PET-OMat-S (machine-learned potential) run on Fe3Co4Ge (P4/mmm), at 4 GPa finished: mean atomic volume = 11.3 Å³ per atom
MS-B86bl run on V3Ag intermetallic (Cmmm) finished: mean atomic volume = 14.3 Å³ per atom
PBEsol run on KGaSe2 (potassium gallium selenide) (I-42d) finished: mean atomic volume = 28.3 Å³ per atom
PET-OMAD-S (machine-learned potential) run on Cs4TlI4Cl (I4), +1.6% uniaxial strain along [100] finished: mean atomic volume = 50.7 Å³ per atom
r²SCAN run on MgHgGe2As4 (I-4), -1.2% uniaxial strain along [001] finished: mean atomic volume = 24.9 Å³ per atom
PBEsol run on MnFe2In intermetallic (Fm-3m) (remark: not the ground state) finished: mean atomic volume = 13.2 Å³ per atom
r²SCAN run on Mg2YPt2 intermetallic (I4/mmm) finished: mean atomic volume = 19.8 Å³ per atom
AM05 run on InMnGaF6 (indium manganese gallium fluoride) (P312), (0001)-plane biaxial strain: -3% finished: mean atomic volume = 16.5 Å³ per atom
WC run on CaZn2Al (R-3m) finished: mean atomic volume = 20.4 Å³ per atom
PBEsol run on CaCd2Sb2 (calcium cadmium antimonide) (P-3m1), P = 6 GPa finished: mean atomic volume = 25.1 Å³ per atom [observed: CaCd2Sb2 (P-3m1) at ambient pressure: volume = 28.44 Å³/atom (diffraction)]
HSE06 run on D1a WNi4 finished: mean atomic volume = 11.3 Å³ per atom [observed: volume = 11.67 Å³/atom (diffraction)]
HISS run on ordered PbS0.2Se0.6Te0.2 (I4mm) finished: mean atomic volume = 30.0 Å³ per atom
PET-OMat-S (machine-learned potential) run on CsBeBrCl2 (Cc), +2.4% uniaxial strain along [100] finished: mean atomic volume = 35.0 Å³ per atom
optPBE-vdW run on TeSe2 (R-3m), +1.5% uniaxial strain parallel to [1-100] finished: mean atomic volume = 29.7 Å³ per atom
r²SCAN run on In2GaP2Sb (I-4m2), P = 1 GPa finished: mean atomic volume = 26.2 Å³ per atom
MACE-MPA-0 (machine-learned potential) run on ordered Cd0.75Zn0.25O (R3m) finished: mean atomic volume = 15.8 Å³ per atom